DFT results

Formula, Symmetry, Case, Theory, Result, measured
C2 V3, #63, -, r²SCAN+rVV10, theoretical band gap 0.00 eV, -
Hg1 Sb4 Te7, #164, -, optB86b-vdW, density 6.90 g/cm³; energy above competing phases 8 meV/atom, -
LiNbO2, P63/mmc, (11-20) surface, r²SCAN+rVV10, semilocal ionisation energy 3.37 eV; semilocal electron affinity 1.52 eV, -
1T-platinum ditelluride(0001) slab, -, slab: large, r2SCAN, adsorption energy of OH by r2SCAN 1.06 eV; adsorption energy of OOH by r2SCAN 4.45 eV; adsorption energy of OH less that of OOH by r2SCAN -3.394 eV, -
Ni3 Sm1 Zn9, #12, -, r2SCAN, mean energy of a set of vacancies 1.19 eV, -
Ge2 O6 Ti1, #136, -, HSEsol, theoretical least direct gap 3.27 eV; theoretical band gap with spin-orbit coupling 3.27 eV; density 5.65 g/cm³; energy above competing phases 38 meV/atom, -
Al1 Bi1 Cd1 Te1(11-20) slab, #160, -, r²SCAN+rVV10, surface energy 0.45 J/m2, -
Cr1 F48 In8 P7, #1, -, HSE06, theoretical band gap 1.98 eV, -
Al1 Ga1 P4 Sr3(100) slab, #5, -, r²SCAN+rVV10, surface energy 0.80 J/m2, -
sodium hexachloromolybdate(III), #163, -, r²SCAN+rVV10, density 2.59 g/cm³; energy above competing phases 6 meV/atom; cohesive energy 3.52 eV/atom, -
Au4 K3(010) slab, #63, -, r2SCAN, adsorption energy of H by r2SCAN -0.10 eV; adsorption energy of OOH by r2SCAN 2.547 eV; adsorption energy of H less that of OOH by r2SCAN -2.65 eV, -
Cu3 I1 S1, #4, -, DD-r²SCANH with spin-orbit coupling, excess of the least direct gap over the band gap by DD-r2SCANH 0.00 eV, -
Ge1 Mg2 S4, #62, aluminum atom occupying a germanium lattice site, "r²SCAN, against HSE06's band edges", "defect's acceptor level, above the valence-band top 0.73 eV; defect's deepest level, from the nearer band edge 0.73 eV", -
sodium chromate, #63, -, r²SCAN+U, volume 13.5 Å³/atom, volume 13.84 Å³/atom (diffraction)
Se1 Te3(001) slab, #12, -, r²SCAN+rVV10, work function 4.92 eV, -
Pb3 Ti13(001) slab, #25, -, r2SCAN, adsorption energy of H by r2SCAN -1.24 eV, -
Ti5Si2C3 MAX phase, -, -, r2SCAN, volume 12.3 Å³/atom, -
H1 Li2 Pd2, #123, -, r2SCAN, theoretical band gap 0.00 eV, -
In1 N1 V2(20-21) slab, #194, -, r2SCAN, surface energy 1.56 J/m2, -
Al1 Co3 Si5, #15, -, "r²SCAN, from the Fermi surface", mean plasma frequency 4.97 eV, -
DyCoSi2, Cmcm, "(100) surface, no spin", r2SCAN, work function 4.18 eV, -
Fe1 Rh7, #212, -, r2SCAN, shear modulus 137 GPa; Young's modulus 350 GPa, -
C49 HfSi2, Cmcm, -, r²SCAN+rVV10, density 8.08 g/cm³; energy above competing phases -2 meV/atom; cohesive energy 6.03 eV/atom; states at Fermi level 0.20 per eV per atom, "density 8.03 g/cm³ (orthorhombic, theoretical (X-ray) density)"
Mg8Hg3PdS12, P1, -, r2SCAN, energy of formation -1.11 eV/atom, -